compound  symmetry  system  experimental value  theory  result
RuBaN3  Cmcm  -  -  DFT (PBEsol)  electronic density of states near the Fermi level (within about 0.2 eV) 0.328 states/eV per atom
strontium nickelate (SrNiO3)  P63mc  -0.75% biaxial strain in the (11-20) plane  -  SCAN0  calculated lowest direct band-gap energy E_dir 4.260 eV
CrTa11  Cmmm  at 12 GPa  -  MACE-MPA-0 (machine-learned potential)  mean atomic volume 16.8 A^3/atom
AgMn2Hf3  P4/mmm  at 5 GPa  -  hybrid DFT (HSE06)  calculated band gap 0.00 eV
BaSi7P10  P1  -0.8% biaxial strain in the (001) plane  -  PET-OMat-S (machine-learned potential)  mean atomic volume 20.5 A^3/atom
HgPb2Se2Cl2  C2/m  on the lattice of Pb2HgS2Cl2  -  DFT (r2SCAN)  average nearest-neighbour interatomic distance 2.749 Å; mean first-shell distance at the Se site 2.421 Å
C4S6  P21/c  -2% biaxial strain in the (010) plane  unstrained C4S6 (P21/c): volume 19.03 Å³/atom (293 K, diffraction)  rVV10  mean atomic volume 18.9 A^3/atom
TiMoNiGa5  Pmm2  -  -  DFT (PBEsol)  mean atomic volume 14.4 A^3/atom
AuAgLa2O4  P-1  +1% uniaxial strain along [010]  -  hybrid DFT (HSE06)  distance from oxygen to the furthest atom in its first coordination sphere 2.436 Å; mean strain normal to the load axis -0.304 %
AgCoCl3  Cmc21  -  -  rev-vdW-DF2  me* 2.26 m_e
SrCaTe4  P4/nbm  -  -  DFT (PBEsol)  ΔEf -1.09 eV atom⁻¹
In2ScYN4  R3m  +3% biaxial strain in the (0001) plane, other dimensions held  -  DFT (r2SCAN)  me* 0.22 m_e